DFT results

hexagonal ordered TaW₀.₅Mo₀.₅Se₄ in P6̄m2, hexagonal, ε_[112̄0] = +1.6%, uniaxial / r2SCAN+D3(BJ) / lattice constant c: 25.87 Å / density: 8.184 g/cm³ / mean distance to the nearest neighbour: 2.555 Å / shortest distance from Ta to its first shell of neighbours: 2.571 Å / longest distance from Ta to its first shell of neighbours: 2.586 Å / mean transverse strain: -0.325 %
1T-tin diselenide in P3̄m1, trigonal, biaxially strained by -0.75% in the (101̄0) plane / HSE06+D3 / lattice constant c: 6.373 Å / density: 5.755 g/cm³ / mean distance to the nearest neighbour: 2.693 Å / shortest distance from Sn to its first shell of neighbours: 2.693 Å / longest distance from Sn to its first shell of neighbours: 2.705 Å / strain normal to the (10-10) plane: 0.246 %; vs lab value: unstrained SnSe2 (P-3m1): a = 3.811, c = 6.137 Å (powder X-ray diffraction); unstrained SnSe2 (trigonal, P-3m1): density 6.01 g/cm³
tetragonal BaCrO₄ (barium chromate) in I4₁/a, tetragonal, ε_[100] = -0.5%, uniaxial / r2SCAN / lattice constant c: 13.24 Å / density: 4.463 g/cm³ / mean distance to the nearest neighbour: 1.841 Å / shortest distance from Cr to its first shell of neighbours: 1.656 Å / longest distance from Cr to its first shell of neighbours: 1.657 Å / mean transverse strain: 0.219 %; vs lab value: unstrained BaCrO4 (Pnma): density 4490 kg/m³ (293 K)
tetragonal CaFeIrGe₂ in I4̄m2, tetragonal, biaxially strained by +1.5% in the (100) plane / r2SCAN / lattice constant c: 10.87 Å / density: 8.055 g/cm³ / mean distance to the nearest neighbour: 2.596 Å / shortest distance from Fe to its first shell of neighbours: 2.457 Å / longest distance from Fe to its first shell of neighbours: 2.483 Å / strain normal to the (100) plane: -1.305 %
trigonal KMnBiCl₆ in P312, trigonal, FM / r2SCAN (remark: doubtful) / lattice constant c: 6.721 Å
PtCo3Ni in R3m, -0.75% uniaxial strain along [010] / PBEsol / lattice constant c: 30.57 Å / density: 12.31 g/cm³ / mean distance to the nearest neighbour: 2.454 Å / shortest distance from Ni to its first shell of neighbours: 2.433 Å / longest distance from Ni to its first shell of neighbours: 2.651 Å / mean transverse strain: 0.207 %
tetragonal Y₅LiIn₄ in P4/mmm, tetragonal, ε_[100] = +1.6%, uniaxial / r2SCAN / lattice constant c: 19.11 Å / density: 5.753 g/cm³ / mean distance to the nearest neighbour: 3.232 Å / shortest distance from In to its first shell of neighbours: 3.208 Å / longest distance from In to its first shell of neighbours: 3.902 Å / mean transverse strain: -0.641 %
rhombohedral AgCuF₆ in R3̄, rhombohedral / r2SCAN (remark: doubtful) / lattice constant c: 13.57 Å
monoclinic MoO₃ (molybdenum trioxide) in Cc, monoclinic / r2SCAN (remark: doubtful: two programs disagree under PBEsol) / lattice constant c: 5.476 Å / mean distance to the nearest neighbour: 1.757 Å
trigonal LaPtSbO₆ in P312, trigonal, biaxially strained by -2.4% in the (101̄0) plane / HSE06 / lattice constant c: 5.076 Å / density: 7.543 g/cm³ / mean distance to the nearest neighbour: 2.032 Å / shortest distance from Pt to its first shell of neighbours: 1.996 Å / longest distance from Pt to its first shell of neighbours: 2.008 Å / strain normal to the (10-10) plane: 2.320 %
tetragonal CO₂ (carbon dioxide) in P4₂/mnm, tetragonal / HSE06+D3 / lattice constant c: 4.817 Å / density: 1.613 g/cm³ / mean distance to the nearest neighbour: 1.162 Å / shortest distance from O to its first shell of neighbours: 1.162 Å / longest distance from O to its first shell of neighbours: 1.162 Å; vs lab value: CO2 (solid, Pa-3): density 1.56 g/cm³ (solid)
trigonal Pd₂In₃ in P3̄m1, trigonal, biaxially strained by -3% in the (101̄0) plane / r2SCAN / lattice constant c: 5.402 Å / density: 9.498 g/cm³ / mean distance to the nearest neighbour: 2.689 Å / shortest distance from Pd to its first shell of neighbours: 2.679 Å / longest distance from Pd to its first shell of neighbours: 3.196 Å / strain normal to the (10-10) plane: 3.249 %; vs lab value: unstrained Pd2In3 (D5_13, P-3m1): a = 4.535, c = 5.512 Å
tetragonal TaCu₄Al₃ in P4/mmm, tetragonal / r2SCAN / lattice constant c: 12.70 Å
hexagonal In₃AuAl₃Ge₂ in P6̄2m, hexagonal, biaxially strained by -2.4% in the (101̄0) plane / r2SCAN / lattice constant c: 4.158 Å / density: 7.202 g/cm³ / mean distance to the nearest neighbour: 2.724 Å / shortest distance from In to its first shell of neighbours: 2.822 Å / longest distance from In to its first shell of neighbours: 3.804 Å / strain normal to the (10-10) plane: 3.324 %
tetragonal Ba₂Au₃In₄Ga in P4̄m2, tetragonal, biaxially strained by -1.5% in the (100) plane / r2SCAN / lattice constant c: 10.98 Å / density: 8.927 g/cm³ / mean distance to the nearest neighbour: 2.912 Å / shortest distance from In to its first shell of neighbours: 2.714 Å / longest distance from In to its first shell of neighbours: 2.827 Å / strain normal to the (100) plane: 1.398 %
tetragonal NpBr₄ (neptunium tetrabromide) in I4₁/amd, tetragonal, biaxially strained by +2.25% in the (100) plane / PBEsol / lattice constant c: 8.092 Å / density: 5.974 g/cm³ / mean distance to the nearest neighbour: 2.780 Å / shortest distance from Np to its first shell of neighbours: 2.761 Å / longest distance from Np to its first shell of neighbours: 3.046 Å / strain normal to the (100) plane: -0.521 %
tetragonal Fe₃B₂ in P4/mbm, tetragonal, external pressure of 6 GPa / PBEsol (remark: doubtful) / lattice constant c: 2.809 Å
θ-Al2Cu in I4/mcm, -1.5% uniaxial strain along [100] / r2SCAN / lattice constant c: 4.832 Å / density: 4.546 g/cm³ / mean distance to the nearest neighbour: 2.501 Å / shortest distance from Cu to its first shell of neighbours: 2.416 Å / longest distance from Cu to its first shell of neighbours: 2.548 Å / mean transverse strain: 0.435 %; vs lab value: unstrained Al2Cu (θ, I4/mcm): a = 6.07, c = 4.87 Å, density 4.36 g/cm³
Ti2AlC MAX phase in P63/mmc, +3% biaxial strain in the (10-10) plane / r2SCAN / lattice constant c: 14.13 Å / density: 3.845 g/cm³ / mean distance to the nearest neighbour: 2.313 Å / shortest distance from C to its first shell of neighbours: 2.095 Å / longest distance from C to its first shell of neighbours: 2.136 Å / strain normal to the (10-10) plane: -1.047 %; vs lab value: unstrained Ti2AlC (P63/mmc): a = 3.06, c = 13.647 Å (powder XRD), density 4.11 g/cm³
GdNi2P2 in I4/mmm, +0.8% uniaxial strain along [100] / PBEsol / lattice constant c: 9.293 Å / density: 8.062 g/cm³ / mean distance to the nearest neighbour: 2.394 Å / shortest distance from Ni to its first shell of neighbours: 2.251 Å / longest distance from Ni to its first shell of neighbours: 2.263 Å / mean transverse strain: -0.194 %
rhombohedral Cu₃TaS₃Te in R3m, rhombohedral, ε_[11̄00] = -2%, uniaxial / HSE06 / lattice constant c: 9.509 Å / density: 5.468 g/cm³ / mean distance to the nearest neighbour: 2.354 Å / shortest distance from Te to its first shell of neighbours: 2.622 Å / longest distance from Te to its first shell of neighbours: 2.636 Å / mean transverse strain: 0.560 %
NaInHfF6 in P312, +2% biaxial strain in the (10-10) plane / HSE06 / lattice constant c: 5.854 Å / density: 4.059 g/cm³ / mean distance to the nearest neighbour: 2.124 Å / shortest distance from In to its first shell of neighbours: 2.820 Å / longest distance from In to its first shell of neighbours: 2.910 Å / strain normal to the (10-10) plane: -1.818 %
tetragonal Na₂LiSbS₄ in I4̄, tetragonal / PBEsol (remark: doubtful) / lattice constant c: 7.915 Å
rhombohedral Sc₂FeCo₃ in R3̄m, rhombohedral, biaxially strained by +0.8% in the (0001) plane / PBEsol (remark: doubtful) / lattice constant c: 11.37 Å
tetragonal Nb₂MoRu₄Ag in P4/mmm, tetragonal, biaxially strained by -3% in the (001) plane / r2SCAN (remark: doubtful) / lattice constant c: 6.781 Å
GdMnSi in P4/nmm, -1% biaxial strain in the (100) plane / PBEsol / lattice constant c: 6.985 Å / density: 7.493 g/cm³ / mean distance to the nearest neighbour: 2.561 Å / shortest distance from Si to its first shell of neighbours: 2.385 Å / longest distance from Si to its first shell of neighbours: 2.398 Å / strain normal to the (100) plane: 1.009 %; vs lab value: unstrained GdMnSi (P4/nmm): a = 4.016, c = 7.16 Å (polycrystal, powder X-ray diffraction)
tetragonal Fe₂NiB in I4̄, tetragonal, ε_[100] = +3%, uniaxial / r2SCAN / lattice constant c: 4.211 Å / density: 7.729 g/cm³ / mean distance to the nearest neighbour: 2.133 Å / shortest distance from Ni to its first shell of neighbours: 2.106 Å / longest distance from Ni to its first shell of neighbours: 2.749 Å / mean transverse strain: -1.053 %
zircon-type ScPO4 in I41/amd, +2.4% uniaxial strain along [100] / r2SCAN / lattice constant c: 5.766 Å / density: 3.624 g/cm³ / mean distance to the nearest neighbour: 1.641 Å / shortest distance from Sc to its first shell of neighbours: 2.162 Å / longest distance from Sc to its first shell of neighbours: 2.258 Å / mean transverse strain: -0.337 %; vs lab value: unstrained ScPO4 (tetragonal, I41/amd): a = 6.578, c = 5.796 Å, density 3.7 g/cm³
TlSe-type In₀.₅Ga₀.₅Te in I4/mcm, tetragonal, ε_[100] = +3%, uniaxial / r2SCAN / lattice constant c: 6.759 Å / density: 5.819 g/cm³ / mean distance to the nearest neighbour: 2.835 Å / shortest distance from Te to its first shell of neighbours: 2.654 Å / longest distance from Te to its first shell of neighbours: 2.654 Å / mean transverse strain: -0.715 %
hexagonal Hf₃Ni₃Ge₂Si in P6̄2m, hexagonal, biaxially strained by +2.4% in the (101̄0) plane / r2SCAN / lattice constant c: 3.867 Å / density: 10.73 g/cm³ / mean distance to the nearest neighbour: 2.520 Å / shortest distance from Ni to its first shell of neighbours: 2.430 Å / longest distance from Ni to its first shell of neighbours: 3.074 Å / strain normal to the (10-10) plane: -2.342 %
Y2RuZnC in P4/mmm, -1% biaxial strain in the (100) plane / r2SCAN / lattice constant c: 3.831 Å / density: 6.339 g/cm³ / mean distance to the nearest neighbour: 2.376 Å / shortest distance from C to its first shell of neighbours: 1.916 Å / longest distance from C to its first shell of neighbours: 1.916 Å / strain normal to the (100) plane: 0.340 %
tetragonal Mn₆GaGe in P4/mmm, tetragonal, biaxially strained by -2% in the (100) plane / r2SCAN / lattice constant c: 7.263 Å / density: 7.529 g/cm³ / mean distance to the nearest neighbour: 2.595 Å / shortest distance from Ge to its first shell of neighbours: 2.590 Å / longest distance from Ge to its first shell of neighbours: 2.678 Å / strain normal to the (100) plane: 1.691 %